{"formula": "BaYFe₄O₇", "sg": "P1, No. 1", "xc": "PBE+U", "mean atomic volume [Å3/atom]": 14.4}
{"formula": "cubic perovskite LaAlO₃", "case": "+1.6% uniaxial strain along [111]", "xc": "DFT-r2SCAN", "mean atomic volume [Å3/atom]": 10.9, "experiment": "unstrained LaAlO3 (Pm-3m): volume 11.08 Å³/atom (diffraction)"}
{"formula": "Sn3SiGe4", "sg": "Cm", "case": "-1.5% uniaxial strain along [010]", "xc": "DFT-PBEsol", "cell parameter a [Å]": 14.15, "b lattice parameter [Å]": 4.143, "c-axis length [Å]": 7.361, "D_calc [g cm⁻³]": 5.268, "mean nearest-neighbour (NN) spacing [Å]": 2.523, "shortest Ge–neighbor distance in the first coordination shell [Å]": 2.473}
{"formula": "In2SeS", "case": "sheet", "xc": "HSE06@PBE", "remark": "doubtful", "VBM depth below vacuum [eV]": 6.78}